DFT results

vdW-DF3-opt1 run on Ca3ZrPd4 in P4/mmm (remark: doubtful: it includes the strain energy of another functional's geometry) finished: formation energy per atom = -0.7 eV/atom
v2-sregTM run on Ti2Ga5 in P4/mbm, (100) surface, 13.6 Å film finished: density of electronic states g(E) within roughly 0.2 eV on either side of the Fermi level = 0.798 states/eV per atom
r2SCAN+SOC run on CsCl-type LaAg finished: density of electronic states g(E) within roughly 0.2 eV on either side of the Fermi level = 0.866 states/eV per atom, mean carrier speed at the Fermi energy = 5.180 10⁵ m/s
MACE-MPA-0 (machine-learned potential) run on Ir2CuAl4 in R-3m finished: bulk modulus K = 164 GPa
GW (G₀W₀@r2SCAN) run on ZrTi2O6 in C2 finished: calculated maximum gap around the Fermi energy = 6.491 eV, calculated HOMO-LUMO gap = 6.491 eV
HSE run on KNa2P in Fm-3m finished: formation energy per atom = -0.3 eV/atom
r2SCAN+SOC run on MAX-phase Zr2InN finished: density of electronic states g(E) within roughly 0.4 eV on either side of the Fermi level = 0.387 states/eV per atom
GGA-PBEsol run on Gd2OS2 in P21/c finished: unit cell dimension a = 8.239 Å, b lattice parameter = 6.933 Å, cell parameter along the c axis = 6.845 Å, density = 6.794 g cm⁻³, average nearest-neighbor distance = 2.463 Å, interaxial angle β in the conventional cell = 99.33 deg; vs observed: a = 8.336, b = 6.987, c = 6.923 Å (single crystal, 293 K, single-crystal X-ray diffraction, on the paper's own axes)
GGA-PBEsol run on potassium pentaselenide in C2/m, (010) face, 12.4 Å film finished: electron affinity (EA) = 3.8 eV
GGA-PBEsol run on CsRbCd2P2 in P-3m1, (11-20) face, 6.6 Å film finished: calculated direct gap Eg,dir = 0.670 eV
DFT-LDA run on Be3HgTe2S2 in Cmm2 (remark: doubtful: it includes the strain energy of another functional's geometry) finished: energy relative to the composition-weighted average of Be3HgTe4 and Be3HgS4 in their P-43m forms = 69.20 meV per atom
SevenNet-0 (machine-learned potential) run on dihafnium nitride in Pnnm, (001) face, 8.0 Å film finished: E_surf = 1.8 J/m^2